filled skutterudite BaFe4Sb12: calculated and measured properties

Band gap: calculated: DFT (PBEsol) 0.00 eV; DFT (PBE) 0.00 eV; DFT (r2SCAN) 0.00 eV; r²SCAN+rVV10 0.00 eV; RPBE 0.00 eV | lab: 0 eV (filled skutterudite, a metal, no gap)
Lattice constant a: calculated: DFT (PBEsol) 9.103 Å; DFT (r2SCAN) 9.214 Å; DFT (PBE) 9.24 Å | lab: 9.201 Å (polycrystal, powder X-ray diffraction); 9.199 Å (powder X-ray diffraction)